Calculated properties

When barium dioxide [Immm] is calculated with MACE-MPA-0 (machine-learned potential) (remark: without LO-TO splitting), the top zone-centre optical mode is 858 1/cm. Measurements on BaO2 (I4/mmm) find a highest zone-centre phonon of 843 cm⁻¹ (powder, Raman).